Q: What does MACE-MPA-0 (machine-learned potential) give for ordered Ge0.2Sn0.8S (R-3m)?
A: The bulk modulus K is 61 GPa.

Q: What does PET-MAD-S 1.6+D3(BJ) (machine-learned potential) give for GaRhF6 (R-3)?
A: The bulk modulus K is 59 GPa.

Q: What does PET-OMat-S (machine-learned potential) give for Cr6AlGaN2 (Fm-3m)?
A: The bulk modulus K is 183 GPa.

Task: estimate the PET-OMat-S (machine-learned potential) result for HfTaAsP (P6_3mc).
Answer: bulk modulus K 152 GPa

Q: What does HSE06 give for Ti4NbCo (P4/mmm)?
A: The bulk modulus K is 136 GPa.

Task: estimate the PBEsol result for AuAlS2 (R-3m).
Answer: bulk modulus K 86 GPa

Q: What does PBEsol give for ScPd2Zn (P4/mmm)?
A: The bulk modulus K is 141 GPa.

Q: What does SevenNet-l3i5 (machine-learned potential) give for MnSc2O (R3m) (remark: doubtful: it relaxed to a cell whose proportions differ from the given one's by over 8%)?
A: The bulk modulus K is 172 GPa.

Task: estimate the PET-MAD-S 1.6 (machine-learned potential) result for CsLiTeCl6 (P312).
Answer: bulk modulus K 15 GPa

Task: estimate the PBEsol result for Ti3Ni3GeSi2 (P-62m).
Answer: bulk modulus K 182 GPa

Task: estimate the EAM (force field) result for CoCuAu8 (Cmmm) (remark: not the ground state).
Answer: bulk modulus K 162 GPa

Task: estimate the rVV10 result for ordered Sn0.25Ge0.75Te (P3m1).
Answer: bulk modulus K 21 GPa
In the lab, Sn0.25Ge0.75Te (alloy, R3m) shows a bulk modulus of 34 GPa (resonant ultrasound spectroscopy at room temperature).

Q: What does SG4 give for ordered ScAl0.5Ga0.5 (P4/mmm)?
A: The bulk modulus K is 81 GPa.

Task: estimate the MACE-MPA-0 (machine-learned potential) result for Ge2AlTaO6 (R-3m).
Answer: bulk modulus K 138 GPa

Q: What does PBEsol give for VMnZn (I4mm)?
A: The bulk modulus K is 184 GPa.

Task: estimate the PET-MAD-S 1.6 (machine-learned potential) result for CaLaS2 (P4/mmm).
Answer: bulk modulus K 75 GPa

Q: What does PBEsol give for BaIn2AgZn (I4mm)?
A: The bulk modulus K is 50 GPa.

Task: estimate the PET-OMAD-S (machine-learned potential) result for Zr2AgZn6 (P6/mmm).
Answer: bulk modulus K 95 GPa

Task: estimate the SevenNet-l3i5 (machine-learned potential) result for Pb4As2ClBr (P2/m).
Answer: bulk modulus K 36 GPa

Q: What does rVV10 give for Zn2P2Se5S (P1)?
A: The bulk modulus K is 32 GPa.

Q: What does PBEsol give for InGa2Al2P5 (R3m)?
A: The bulk modulus K is 81 GPa.

Q: What does PET-OMat-S (machine-learned potential) give for TaRu2 (P6_3/mmc)?
A: The bulk modulus K is 255 GPa.

Task: estimate the PET-OMat-S (machine-learned potential) result for ordered Sc0.4In0.6N (Imm2).
Answer: bulk modulus K 126 GPa

Task: estimate the MACE-MPA-0 (machine-learned potential) result for HfPtPd2 (P4/mmm).
Answer: bulk modulus K 219 GPa

Task: estimate the SevenNet-l3i5 (machine-learned potential) result for Cs2AgBr (P4/mmm).
Answer: bulk modulus K 13 GPa

Q: What does PBEsol give for Hg2MgSe2Te (Immm)?
A: The bulk modulus K is 63 GPa.

Q: What does PBEsol give for NaLiZnTe2 (P3m1)?
A: The bulk modulus K is 28 GPa.

Q: What does PET-OMat-S (machine-learned potential) give for La2GaSi2Ge (P-6m2)?
A: The bulk modulus K is 64 GPa.

Task: estimate the rVV10 result for HgAt2 (P4_2/nmc).
Answer: bulk modulus K 18 GPa

Q: What does PET-OMat-S (machine-learned potential) give for Cs5AgO2Te (P4/mmm)?
A: The bulk modulus K is 16 GPa.

Task: estimate the PBEsol result for ordered Zr0.5Ti0.5Sb (R-3m).
Answer: bulk modulus K 99 GPa

Q: What does PBEsol give for TlCdBiCl6 (P312)?
A: The bulk modulus K is 17 GPa.